First-principles data

According to r2SCAN, of the electrons alone, at long wavelengths, BaTiO3 (R3m) has an index of refraction (n) of 1.593 and a birefringence magnitude of 0.195. When BaTiO3 (P4mm) is measured, the refractive index is 2.4 (average) and the size of the birefringence is 0.056 (single crystal, at 546 nm, 298 K).
At the r2SCAN, of the electrons alone, at long wavelengths level, RbH (P63/mmc) shows an index of refraction (n) of 1.520 and a birefringence magnitude of 0.022.
According to r2SCAN, of the electrons alone, at long wavelengths, Ti17O24S10 (C2) has an index of refraction (n) of 2.726 and a birefringence magnitude of 0.772.
At the r2SCAN, of the electrons alone, at long wavelengths level, TiO(OH)2 (Pbam) shows an index of refraction (n) of 2.256 and a birefringence magnitude of 0.857.
At the r2SCAN, of the electrons alone, at long wavelengths level, H2O (I41md) shows an index of refraction (n) of 1.339 and a birefringence magnitude of 0.003. When H2O (ice, P63/mmc) is measured, the refractive index is 1.31 (optical) and the size of the birefringence is 0.0014 (at 486 nm, 270 K).
At the r2SCAN, of the electrons alone, at long wavelengths level, Na2HfF6 (P-31m) shows an index of refraction (n) of 1.416 and a birefringence magnitude of 0.005.
According to r2SCAN, of the electrons alone, at long wavelengths, Tl2Te3 (Pnma) has an index of refraction (n) of 3.936 and a birefringence magnitude of 1.233.
According to r2SCAN, of the electrons alone, at long wavelengths, Na5AgGe2S7 (C2/c) has an index of refraction (n) of 2.073 and a birefringence magnitude of 0.048.
According to r2SCAN, of the electrons alone, at long wavelengths, monoclinic LaTaO4 (P21/c) has an index of refraction (n) of 2.174 and a birefringence magnitude of 0.051.
According to PBEsol, of the electrons alone, at long wavelengths, Cs2PoSeS (Imm2) has an index of refraction (n) of 2.614 and a birefringence magnitude of 1.109.
At the r2SCAN, of the electrons alone level, osarsite (OsAsS) shows an index of refraction (n) of 3.976 and a birefringence magnitude of 0.194.
At the r2SCAN, of the electrons alone, at long wavelengths level, Lu2(CN2)3 (C2/m) shows an index of refraction (n) of 1.898 and a birefringence magnitude of 0.629.
According to r2SCAN, of the electrons alone, at long wavelengths, K2Ca3Si3O10 (P-1) has an index of refraction (n) of 1.660 and a birefringence magnitude of 0.009.
At the r2SCAN, of the electrons alone, at long wavelengths level, La2MgTiO6 (P21/c) shows an index of refraction (n) of 2.193 and a birefringence magnitude of 0.033.
According to r2SCAN, of the electrons alone, at long wavelengths, CsPbF3 (R3c) has an index of refraction (n) of 1.670 and a birefringence magnitude of 0.003. Measurements on CsPbF3 (Pm-3m) find a refractive index of 1.599 (powder, at 589 nm, grain immersion).
According to r2SCAN, of the electrons alone, at long wavelengths, Na3VS4 (I-43m) has an index of refraction (n) of 2.315 and a birefringence magnitude of 0.000.